Simulation summary

PET-MAD-S 1.6 (machine-learned potential) run on MgCdHgS3 in P3m1 finished: bulk modulus = 57 GPa
rVV10 run on SnCd3Se2Te2 in Pm finished: volume = 27.8 Å³ per atom
DFT (PBEsol) run on FeCo5Pd2 in P3m1 finished: density of states within about 0.2 eV of the Fermi level = 0.893 states/eV per atom, spin polarisation near the Fermi level = -54.52 %, largest spin moment on one atom = 2.607 μB
PET-OMAD-S (machine-learned potential) run on NbMo in Cmm2 finished: volume = 16.3 Å³ per atom
r2SCAN meta-GGA run on W5Ta in Cmmm finished: volume = 16.3 Å³ per atom
MACE-MPA-0 (machine-learned potential) run on rock-salt YN in Fm-3m finished: bulk modulus = 158 GPa
HSE06 hybrid DFT run on α-CsSnI3 in Pm-3m, +1.6% uniaxial strain along [001] finished: theoretical band gap = 0.77 eV
AM05 run on Al4SbP3 in P-43m, +1% uniaxial strain along [001] (remark: without LO-TO splitting) finished: highest zone-center phonon frequency = 401 cm⁻¹
MACE-MPA-0 (machine-learned potential) run on B1 YP finished: shear modulus (Hill average) = 62.24 GPa, Young's modulus (Hill average) = 152.8 GPa, elastic constant C11 = 215.3 GPa, elastic constant C12 = 32.48 GPa, elastic constant C44 = 47.90 GPa
SevenNet-l3i5 (machine-learned potential) run on ZrTiO4 in Pc, +1.8% shear strain between [001] and [010] finished: energy relative to the unstrained cell = 0.734 meV/atom, shear stress = 1.165 GPa
DFT (PBEsol) run on In3GaN3As in P3m1, +3% shear strain between [0001] and [11-20] (remark: without LO-TO splitting) finished: highest zone-center phonon frequency = 538 cm⁻¹
DFT (PBEsol) run on NbP in P-6m2, -0.75% biaxial strain in the (10-10) plane (remark: without LO-TO splitting) finished: highest zone-center phonon frequency = 378 cm⁻¹ [experiment: unstrained NbP (non-centrosymmetric body-centred tetragonal (NbAs type), I41md): highest zone-centre phonon 389.2 cm⁻¹ (single crystal, 300 K, polarized micro-Raman)]
mBJ run on GeSi2O6 in C222 finished: mean electron effective mass = 0.64 electron masses
MACE-MPA-0 (machine-learned potential) run on cubic ZnTe, +3% biaxial strain in the (001) plane finished: lowest optical phonon at the zone centre (negative if imaginary) = 154.0 cm⁻¹
DFT (PBEsol) run on FeRuCo2Ni2 in Pm, +2% uniaxial strain along [010] finished: density of states within about 0.2 eV of the Fermi level = 1.396 states/eV per atom, spin polarisation near the Fermi level = -25.71 %, largest spin moment on one atom = 2.370 μB
DFT (PBEsol) run on Ag2CuSn in P21/m finished: lattice constant a = 4.881 Å, lattice constant b = 4.575 Å, lattice constant c = 6.012 Å, density = 9.847 g/cm³, mean distance to the nearest neighbour = 2.741 Å, β of the conventional cell = 90.20 °
PBE+D3(BJ) run on B6N5P in P-6m2 finished: volume = 10.2 Å³ per atom
GLLB-SC run on Cd4S3Se in P-43m, +1% uniaxial strain along [110] finished: theoretical band gap = 1.90 eV
DFT (PBE) run on Mn2SeTe in P-6m2 finished: lattice constant a = 3.922 Å, lattice constant c = 6.338 Å, density = 6.224 g/cm³, mean distance to the nearest neighbour = 2.733 Å, shortest distance from Te to its first shell of neighbours = 2.829 Å, longest distance from Te to its first shell of neighbours = 2.829 Å
r2SCAN meta-GGA run on CdGePb2O4 in I4mm finished: mean electron effective mass = 1.66 electron masses
HSE06@PBE run on ZrSnS3Se in P3m1 finished: theoretical band gap = 1.16 eV
MACE-MPA-0 (machine-learned potential) run on Ce2TiAlO6 in P4/mmm finished: formation energy = -3.27 eV per atom
DFT (PBE) run on Bi4P in I4/mmm finished: volume = 28.5 Å³ per atom
r2SCAN meta-GGA run on Mo in Fm-3m finished: volume = 15.9 Å³ per atom [experiment: Mo (Im-3m): volume 15.59 Å³/atom (diffraction)]
PET-OMat-S (machine-learned potential) run on Nb3MoCN3 in Pmm2 finished: formation energy = -0.67 eV per atom
DFT (PBEsol) run on MnZn in Pm-3m finished: largest spin moment on one atom = 2.798 μB [experiment: Mn0.50Zn0.50 (alloy, β1, CsCl type, Pm-3m): ordered moment 3.4 μB (for Mn, canted, total Mn moment, neutron diffraction)]
PBE0@PBE run on GaAlN2 in R-3m, +2% biaxial strain in the (0001) plane finished: theoretical smallest direct gap = 4.452 eV
PET-OMAD-S (machine-learned potential) run on Al5B2N7 in R3m finished: formation energy = -1.19 eV per atom
DFT (PBE) run on spinel Si3N4, +1% biaxial strain in the (001) plane (remark: without LO-TO splitting) finished: highest zone-center phonon frequency = 919 cm⁻¹ [experiment: unstrained Si3N4 (P63/m): highest zone-centre phonon 1047 cm⁻¹ (Raman)]
PET-OMat-S (machine-learned potential) run on MgO in F-43m, on the lattice of ZnO finished: bulk modulus = 109 GPa [experiment: unstrained MgO (periclase, Fm-3m): bulk modulus 162.8 GPa (298 K, adiabatic, Voigt-Reuss-Hill average)]
r2SCAN meta-GGA run on Pb2Sn8Se5Te5 in Cm finished: theoretical smallest direct gap = 0.230 eV
PBE+U run on GeTi2O6 in C222, on the lattice of GeHf2O6 (remark: doubtful) finished: hole mass (harmonic mean over directions) = 2.772 m_e